sodium bismuth disulfide (#43) was studied in HSE06@PBE, where its computed band gap equals 1.72 eV. As measured, NaBiS2 (alloy, Fm-3m) has a band gap of 1.4 eV (nanostructure, optical absorption).

TiNbHf2O8 (#111) was studied in PBEsol (remark: doubtful: the cells may be in different spin or electronic states, so their differences needn't come from the stated change), where its volume equals 10.5 Å³/atom.

Within SevenNet-0 (machine-learned potential), SrAg4PBi (#160) is found to have a formation energy of -0.23 eV/atom.

MoWN2 (#164) was studied in PBE (remark: doubtful: it includes the strain energy of another functional's geometry), where its formation energy equals -0.30 eV/atom.

Within PBE+D4+SOC, a sheet of CdMgCl4 (uniaxial ΔL/L_0 = +4% along the in-plane direction orthogonal to a shortest lattice vector) is found to have an electron affinity of 3.60 eV.

InGa3N4 (#139) was studied in PBEsol, where its shear modulus (Hill average) equals 130.3 GPa, its Young's modulus (Hill average) equals 324.2 GPa, its elastic constant C11 equals 320.4 GPa, its elastic constant C12 equals 148.3 GPa, its elastic constant C13 equals 154.8 GPa and its elastic constant C33 equals 345.9 GPa.

W2MoGeSi5 (#8) was studied in PET-OMat-S (machine-learned potential), where its volume equals 13.9 Å³/atom.

A sheet of GeBi2S2Te2 (ε_biax = +1.5% in plane) was studied in PBEsol (remark: doubtful), where its work function equals 5.45 eV.

Within SevenNet-l3i5+D3(BJ) (machine-learned potential), elemental selenium (#152) ((0001) plane strained biaxially by -1.6%) is found to have a volume of 24.8 Å³/atom. As measured, unstrained Se (P3121) has a volume of 27.26 Å³/atom (diffraction).

Within PET-MAD-S 1.6 (machine-learned potential), β-Li2TiO3 (C2/c) (+1% biaxial strain in the (100) plane) is found to have a volume of 8.9 Å³/atom. In the lab, unstrained Li2TiO3 (C2/c) shows a volume of 8.86 Å³/atom (diffraction).

Zn2CdMg2O5 (#160) (under uniaxial strain of +1% in the [11-20] direction) was studied in PBE, where its computed band gap equals 0.69 eV.

dimolybdenum nitride (#166) was studied in PBE, where its density of states within about 0.2 eV of the Fermi level equals 0.563 states/eV per atom and its mean Fermi velocity equals 4.129 10⁵ m/s.

Within PBE, a sheet of PtAsF (uniaxial ΔL/L_0 = +0.75% along the in-plane direction orthogonal to a shortest lattice vector) (remark: doubtful) is found to have an ionization potential of 6.03 eV.

Within MACE-MPA-0 (machine-learned potential), Pb2CGe (#186) is found to have a volume of 25.0 Å³/atom.

Te3MoO12 (#229) was studied in HSE06, where its computed band gap equals 2.03 eV.

Within PBE, SrGeMoO6 (#149) ((11-20) plane strained biaxially by -0.75%) is found to have a volume of 13.7 Å³/atom.

AuInCu6S4 (#148) was studied in PBEsol, where its volume equals 16.1 Å³/atom.

Within PBEsol, PtRh (#166) ((0001) plane strained biaxially by -1.6%) is found to have a lattice constant a of 2.684 Å, a lattice constant c of 13.46 Å, a density of 17.67 g/cm³, a mean distance to the nearest neighbour of 2.684 Å, a shortest distance from Rh to its first shell of neighbours of 2.684 Å and a longest distance from Rh to its first shell of neighbours of 2.727 Å.

PtPdCoMn (#25) was studied in PBEsol (remark: not the ground state), where its density of states within about 0.2 eV of the Fermi level equals 0.871 states/eV per atom, its mean Fermi velocity equals 2.906 10⁵ m/s, its spin polarisation near the Fermi level equals -43.81 % and its largest spin moment on one atom equals 3.575 μB.

Hf5SiN8 (#216) was studied in r2SCAN, where its density equals 9.977 g/cm³, its mean distance to the nearest neighbour equals 2.000 Å, its lattice constant a equals 8.825 Å and its mean distance from the Hf site to its first shell of neighbours equals 2.166 Å.

Within LAK, AlCu (Pm-3m) is found to have a density of states within about 0.2 eV of the Fermi level of 0.309 states/eV per atom and a mean Fermi velocity of 8.653 10⁵ m/s.

Within PBE, NiAs-type titanium(II) telluride is found to have a density of states within about 0.2 eV of the Fermi level of 0.723 states/eV per atom.

Within PET-OMat-S (machine-learned potential), NbSi2C2Sn (P3m1) is found to have a lowest optical phonon at the zone centre (negative if imaginary) of 49.42 cm⁻¹.

Within LDA, double perovskite strontium zinc tungstate (#14) ((001) plane strained biaxially by +2%) is found to have a computed smallest direct gap of 3.036 eV.